According to PBE, the (11-20) surface of delafossite PdCoO2 [R-3m] (5.6 Å film) has a WF of 4.57 eV. Measurements on PdCoO2 (R-3m) find a work function of 7.8 eV (single crystal, (0001) face, scanning tunnelling microscopy).

According to LDA, a (010)-oriented surface of ReCoP [Pnma, #62] (7.6 Å thick film) has a WF of 5.19 eV.

According to PBE+D3(BJ), a (101)-oriented surface of cupric oxide (CuO) [P42/mmc, #131] (10.1 Å thick film) has a WF of 4.98 eV. Experimentally, CuO (C2/c) has a work function of 5.34 eV (photoemission).

At the r2SCAN level, a (110)-oriented surface of NaYAgIn [P4mm, #99] (7.7 Å thick film) shows a WF of 3.37 eV.

At the PBEsol level, a (110)-oriented surface of MgHg2 [I4/mmm, #139] (13.8 Å thick film) shows a WF of 3.37 eV.

At the PBEsol level, a film, in (001) orientation, of molybdenum (Mo) (thickness: approx. 8 Å) shows a WF of 4.07 eV.

According to rSCAN, a (0001)-oriented surface of D019 Zr3Al (10.0 Å thick film) has a WF of 4.16 eV.

According to PBE, a (010)-oriented surface of W3Ge2Si4 [C2/m, #12] (6.8 Å thick film) has a WF of 4.21 eV.

At the revPBE level, the (001) surface of CoB [Pnma] (7.8 Å film) shows a WF of 4.71 eV.

According to PBEsol, the (11-20) surface of θ-TaN [P-6m2] (10.2 Å film) has a WF of 4.48 eV. In the lab, TaN (phase not stated) shows a work function of 4.3 eV (film, approximate, gate metal).

According to HSE06, the Sn_{Bi} defect in a sheet of BiSbSTe2 (1 out of 4) (remark: doubtful) has a WF of 5.02 eV.

According to rev-vdW-DF2, a sheet of GeSb2Te4 [R3m] (2 layers) (remark: doubtful) has a WF of 4.40 eV.

At the PBE level, the (001) surface of HfTi2N3 [Immm] (13.7 Å film) shows a WF of 3.22 eV.

At the PBE level, the P_{Se} defect in a sheet of iron(II) selenide (FeSe) (with 5.56% phosphorus) (remark: doubtful) shows a WF of 4.35 eV.

At the PBE level, a (010)-oriented surface of WMo3N2 [Imm2, #44] (6.4 Å thick film) shows a WF of 3.90 eV.

At the LDA level, a sheet of 2H-TaS2 [P63/mmc] (1 layer) shows a WF of 6.16 eV. Experiment gives TaS2 (P63/mmc) a work function of 5.6 eV.

At the r2SCAN level, a film, in (001) orientation, of CoAl6 (thickness: approx. 13 Å) shows a WF of 4.07 eV.

According to r2SCAN, the I_{S} defect (site 1 of 3) in a sheet of TaSn2S3Se3 (1 out of 9) (remark: doubtful) has a WF of 5.41 eV.

According to PBEsol, a (001)-oriented surface of NaCl-type lutetium nitride (14.1 Å thick film) has a WF of 3.17 eV.

According to PBEsol, a (010)-oriented surface of zirconium digermanide (ZrGe2) [Cmcm, #63] (22.3 Å thick film) has a WF of 4.28 eV.

According to PBEsol, a (110)-oriented surface of CeHfN2 [P4/mmm, #123] (7.1 Å thick film) has a WF of 1.87 eV.

According to r2SCAN, the (100) surface of Ta2WMo2 [C2/m] (6.5 Å film) has a WF of 3.99 eV.

At the PBE level, a (100)-oriented surface of B27 titanium monosilicide (9.6 Å thick film) shows a WF of 2.93 eV.

At the LDA level, a 2D sheet of CdI2-type ferrous chloride (2-layer-thick film) shows a WF of 5.35 eV.